Computed values

[GGA-PBEsol] LiK2BiCl6 in R3: calculated band gap = 3.76 eV
[GGA-PBEsol] Na3CrMo2O6 in C2/m (remark: not the ground state): net moment = 0.25 μB per atom
[r²SCAN] BaSrCuO2Se in I4/mmm, (001) plane strained biaxially by +0.5% (remark: without LO-TO splitting): top optical phonon = 459 cm⁻¹
[HSEsol] SrCuCl4 in I4/mcm (remark: not the ground state): calculated band gap = 2.20 eV
[GGA-PBEsol] Ti2CAs in R-3m: elastic Debye temperature = 402.4 K
[GGA-PBEsol] K2Cd2F4BrCl in I4mm (remark: doubtful): hole mass (harmonic mean over directions) = 2.268 m_e
[MS-B86bl] Zr2AgAl in P4/mmm: energy of formation = -0.31 eV per atom
[HSE] zircon-type LuPO4, at 6 gigapascals: calculated smallest direct gap = 8.322 eV [expt.: LuPO4 (I41/amd) at ambient pressure: band gap 8.27 eV (approximate)]
[GGA-PBEsol] ScAu2Sn in P4/mmm: lowest optical phonon at the zone centre (negative if imaginary) = 39.83 cm⁻¹, resistivity from phonons at 300 K (in the basal plane) = 25.76 μΩ cm, resistivity from phonons at 300 K (along c) = 11.04 μΩ cm, electron-phonon coupling constant λ = 0.553, electrons' mean free path at 300 K = 5.474 nm
[r²SCAN] Sr2PtSe in P4/mmm: mean distance to the nearest neighbour = 3.105 Å, lattice constant a = 4.392 Å, lattice constant c = 6.216 Å, mean distance from the Sr site to its 6 nearest neighbours = 3.106 Å
[r2SCAN+D4] MgTe in R3m: volume = 33.4 Å³ per atom [expt.: MgTe (P63mc): volume 32.42 Å³/atom (diffraction)]
[MACE-MPA-0+D3(BJ) (machine-learned potential)] α-HgS: volume = 23.9 Å³ per atom [expt.: volume 23.55 Å³/atom (diffraction)]
[MACE-MPA-0 (machine-learned potential)] Mg3HgS4 in P-43m (remark: without LO-TO splitting): top optical phonon = 309 cm⁻¹
[MACE-MPA-0 (machine-learned potential)] Ba2TiSnSe6 in Fm-3m: energy of formation = -1.12 eV per atom
[r²SCAN] ZnY2ScN in P4/mmm: density = 5.002 g/cm³, mean distance to the nearest neighbour = 2.480 Å, lattice constant a = 4.796 Å, lattice constant c = 4.361 Å, mean distance from the Zn site to its 12 nearest neighbours = 3.291 Å
[Stillinger-Weber (force field)] Cd5Hg2S6Se in Imm2, -1% uniaxial strain parallel to [100]: energy relative to the unstrained cell = 0.723 meV/atom, uniaxial stress, positive in tension = -0.940 GPa
[MACE-MPA-0 (machine-learned potential)] Mo2Ag2Cu in I4mm, uniaxially strained by +2.4% along [001], zero transverse strain: lowest optical phonon at the zone centre (negative if imaginary) = 65.30 cm⁻¹
[HSE] CdHgZn3S3Te2 in Cm (remark: without LO-TO splitting): top optical phonon = 308 cm⁻¹
[r²SCAN] CsAuZnTe2 in Cmme: hole mass (harmonic mean over directions) = 0.568 m_e, highest zone-centre vibration of the computed cell = 189.8 cm⁻¹
[PBEsol+SOC] DyCoSi in P4/nmm: density of states within about 0.2 eV of the Fermi level = 2.338 states/eV per atom, largest spin moment on one atom = 4.564 μB, largest orbital moment on one atom, in size = 2.588 μB
[GGA-PBEsol] CaHg2Zn2Te5 in R3m (remark: doubtful: the gap is so narrow that the bands may be inverted): hole mass (harmonic mean over directions) = 0.219 m_e
[HSE] MgScNO in P4/mmm, at 3 gigapascals: calculated band gap = 2.00 eV
[r2SCAN+D3(BJ)] Ge3N4 in P31c: calculated band gap = 2.85 eV
[r2SCANh] Cd4SSe3 in Pm, (001) plane strained biaxially by -1.6%: calculated band gap = 1.71 eV